Q: What does PET-OMat-S (machine-learned potential) give for HfNiGe2Si2 (F222)?
A: The mean atomic volume is 15.6 Å^3/atom.

Task: estimate the PBE result for ZrMoSi4 (P2) (+1.6% uniaxial strain along [001]).
Answer: mean atomic volume 15.2 Å^3/atom

Task: estimate the PBE+D3(BJ) result for AuAlCl4 (C2/m).
Answer: mean atomic volume 23.0 Å^3/atom

Q: What does PBE+D3(BJ) give for W2S3Se (Cm) (-1% biaxial strain in the (100) plane)?
A: The mean atomic volume is 17.7 Å^3/atom.

Task: estimate the MACE-MPA-0 (machine-learned potential) result for Pt4SiGe3 (Pm) (+1% biaxial strain in the (010) plane).
Answer: mean atomic volume 16.4 Å^3/atom

Q: What does PBEsol give for Pt2Ge (P63/mmc)?
A: The mean atomic volume is 15.2 Å^3/atom.

Task: estimate the MACE-MPA-0+D3(BJ) (machine-learned potential) result for Sr2HfTiO6 (P4mm) (+1.5% biaxial strain in the (001) plane).
Answer: mean atomic volume 13.4 Å^3/atom

Task: estimate the MACE-MPA-0 (machine-learned potential) result for MgCu2O3 (P3m1).
Answer: mean atomic volume 11.9 Å^3/atom
Experiment gives MgCu2O3 (Pmmn) a volume of 9.94 Å³/atom (diffraction).

Task: estimate the SevenNet-l3i5 (machine-learned potential) result for Mn3Ga (Pm) (+0.75% biaxial strain in the (001) plane) (remark: doubtful).
Answer: mean atomic volume 12.1 Å^3/atom

Q: What does PET-MAD-S 1.6 (machine-learned potential) give for Ge4TeSe3 (R3m) (remark: doubtful: it relaxed to a cell whose proportions differ from the given one's by over 8%)?
A: The mean atomic volume is 25.3 Å^3/atom.

Q: What does PET-OMat-S (machine-learned potential) give for ScHg3C (Pm-3m)?
A: The mean atomic volume is 20.8 Å^3/atom.

Q: What does PBEsol give for A15 triniobium aluminide?
A: The mean atomic volume is 17.0 Å^3/atom.

Task: estimate the PBE result for HfPtSi4 (Amm2) (at 4 GPa).
Answer: mean atomic volume 15.0 Å^3/atom

Q: What does PET-OMat-S (machine-learned potential) give for NiCuAl (I4mm) (-1% biaxial strain in the (100) plane)?
A: The mean atomic volume is 12.0 Å^3/atom.

Task: estimate the MACE-MPA-0+D3(BJ) (machine-learned potential) result for In3Ga2AlSb6 (Cm) (+1.5% biaxial strain in the (001) plane).
Answer: mean atomic volume 32.3 Å^3/atom

Q: What does GFN1-xTB (tight binding) give for B3N2P (Cm) (+1.2% uniaxial strain along [010])?
A: The mean atomic volume is 7.9 Å^3/atom.